Computed values

Compound	Symmetry	System	Theory	Remark	Maximum site-projected spin moment [μ_B]	lab value
Na2ReI4Br2	-	two-dimensional structure	GGA-PBE	-	2.316	-
trigonal nickel(II) metaphosphate (NiP2O6)	P-31m	(11-20) surface, 6.7 Å film	r²SCAN	not the ground state	1.708	-
monoclinic NiNbO4	P2/c	-	r²SCAN	-	0.890	-
tetragonal RbMnSb	P4/nmm	under -1.5% of biaxial strain in the (001) plane (on the ordered crystal's own axes)	r2SCAN+rVV10	-	4.085	unstrained RbMnSb (P4/nmm): ordered moment = 4.22 μB (powder, for Mn, 9.9 K, neutron diffraction)
CrAlO2Cl2	Pmm2	-	r²SCAN	-	2.897	-
monoclinic ordered Hf0.5Zr0.5O2	P21	substitutional N on the O site (N(O)) (site 2 of 4), 6.25% N	GGA-PBEsol	doubtful	0.480	-
rhombohedral copper chromium disulfide (CuCrS2)	R3m	-	GGA-PBEsol	-	2.815	ordered moment = 2.37 μB (for Cr, by neutron diffraction)
orthorhombic Cr3AlO4Cl4	Amm2	-	r²SCAN	-	2.911	-
trigonal ordered Mg0.5Zn0.5O	P3m1	substitutional N on the O site (N(O)) (next to 3 Mg and 1 Zn), 1 in 16	GGA-PBE	doubtful	0.441	-
trigonal ScVBr6	P-31m	-	HSE03	-	1.919	-
M'-type dysprosium orthotantalate	-	-	PBEsol+U	not the ground state	4.937	-
cubic InCo(1 1 0) surface	Pm-3m	13.0 Å film	vdW-DF-cx	-	0.561	-